compound & space group & system & method & remark & result & experimental value \\
\hline
WMoC & I-4m2 & - & PET-OMAD-S (machine-learned potential) & - & modulus of rigidity (Hill average) 136.5 GPa; Hill-averaged Young's modulus 353.3 GPa; C$_{11}$ 597.8 GPa; C$_{12}$ 139.8 GPa; C$_{13}$ 186.3 GPa; C$_{33}$ 385.9 GPa & - \\
cubic SnMg$_2$ & - & - & PBE & doubtful: differences from other cells or methods may come from unequal k-meshes, smearings or other settings & modulus of rigidity (Hill average) 27.71 GPa; Hill-averaged Young's modulus 68.02 GPa; C$_{11}$ 74.27 GPa; C$_{12}$ 25.26 GPa; C$_{44}$ 30.07 GPa; ν (Hill average) 0.228 & shear modulus 34.2 GPa (single crystal, isotropic average of measured single-crystal elastic constants), C11 82.4 GPa (300 K), C12 20.8 GPa, C44 36.6 GPa \\
ordered CuI$_{0.5}$Cl$_{0.5}$ & P$\bar{4}$m2, No. 115 & - & PET-OMAD-S (machine-learned potential) & - & modulus of rigidity (Hill average) 13.62 GPa; Hill-averaged Young's modulus 37.68 GPa; highest zone-center phonon frequency of the computed cell 213.5 cm^-1; ν (Hill average) 0.383; aggregate compressional wave velocity V$_P$ 3.650 km/s; v$_t$ (polycrystal) 1.589 km/s & - \\
Al & - & - & PBEsol & doubtful & modulus of rigidity (Hill average) 37.43 GPa; Hill-averaged Young's modulus 97.63 GPa; ν (Hill average) 0.304; aggregate compressional wave velocity V$_P$ 6.922 km/s; v$_t$ (polycrystal) 3.673 km/s; Debye characteristic temperature from elastic data 483.5 K & shear modulus 26 GPa (bulk), Young's modulus 70 GPa (bulk), Poisson's ratio 0.345 (fcc), longitudinal speed of sound 6360 m/s (fcc, 293 K), transverse speed of sound 3140 m/s, Debye temperature 428 K (low-temperature value) \\
Mg$_2$CaN$_2$ & P$\bar{3}$m1, No. 164 & - & PET-OMAD-S (machine-learned potential) & - & modulus of rigidity (Hill average) 77.75 GPa; Hill-averaged Young's modulus 188.5 GPa; C$_{11}$ 225.5 GPa; C$_{12}$ 69.19 GPa; C$_{13}$ 58.19 GPa; C$_{33}$ 170.2 GPa & - \\
SiO2 & Cc & - & PBEsol & - & modulus of rigidity (Hill average) 21.20 GPa; Hill-averaged Young's modulus 44.44 GPa; ν (Hill average) 0.048; aggregate compressional wave velocity V$_P$ 4.562 km/s; v$_t$ (polycrystal) 3.143 km/s & SiO2 (amorphous): Poisson's ratio 0.17, transverse speed of sound 3764 m/s (293 K, fused silica); SiO2 (amorphous, fused quartz): shear modulus 31.2 GPa (298 K); SiO2 (amorphous, fused silica): Young's modulus 72 GPa (298 K); SiO2 (phase not stated): longitudinal speed of sound 5.9 km/s (ceramic, density 2.63 g/cm3, plate impact tests) \\
Cu$_3$Li & Pm$\bar{3}$m, No. 221 & - & PET-OMAD-S (machine-learned potential) & - & modulus of rigidity (Hill average) 41.52 GPa; Hill-averaged Young's modulus 110.1 GPa; highest zone-center phonon frequency of the computed cell 427.9 cm^-1; enthalpy of mixing ΔH$_{mix}$ with respect to pure Fm$\bar{3}$m lithium and Fm$\bar{3}$m copper -3.289 meV/atom; ν (Hill average) 0.326; aggregate compressional wave velocity V$_P$ 4.730 km/s & - \\
ZrIr2Zn & Fm-3m & - & PET-OMAD-S (machine-learned potential) & - & modulus of rigidity (Hill average) 69.07 GPa; Hill-averaged Young's modulus 186.9 GPa; C$_{11}$ 255.0 GPa; C$_{12}$ 190.4 GPa; C$_{44}$ 114.2 GPa; ν (Hill average) 0.353 & - \\
antifluorite Rb2S & Fm-3m & at 8 GPa & PBEsol & - & modulus of rigidity (Hill average) 5.14 GPa; Hill-averaged Young's modulus 14.90 GPa; C$_{11}$ 59.43 GPa; C$_{12}$ 43.24 GPa; C$_{44}$ 3.76 GPa & - \\